Simulation summary

crystal & symmetry & system & theory & remark & calculated smallest direct gap [eV] & measured \\
\hline
Li2PtF6 & P42/mnm & (100) surface, 7.0 Å film & mTASK & doubtful: the gap is so narrow that the bands may be crossed or inverted & 0.050 & - \\
copper molybdenum selenide (Cu$_2$MoSe$_4$) & I$\bar{4}$2m, no. 121 & - & r2SCAN+rVV10 & - & 1.246 & - \\
(010)-oriented ordered Mg$_{0.25}$Cd$_{0.75}$S$_{0.75}$Se$_{0.25}$ surface & Cm, no. 8 & 8.3 Å thick film & HSE06 hybrid DFT & - & 2.898 & - \\
platinum selenide (PtSe$_2$) & R$\bar{3}$m, no. 166 & 2D form, 3 ML & rev-vdW-DF2 & - & 0.955 & - \\
aluminum oxide (Al$_2$O$_3$) & P2$_1$/c, no. 14 & (001) slab, 10.1 Å thick film & r2SCAN+D3(BJ)-ATM & - & 3.576 & bulk Al2O3 (R-3c): band gap = 9.0 eV \\
GaTaO4 & Pbcn & (010) surface, 11.6 Å film & HISS & - & 5.780 & - \\
Fr2NaAsBr6 & Fm-3m & (110) surface, 11.7 Å film & HSE06 hybrid DFT & - & 3.127 & - \\
PbB$_2$Se$_4$ & I422, no. 97 & - & HSE06 hybrid DFT & - & 2.666 & - \\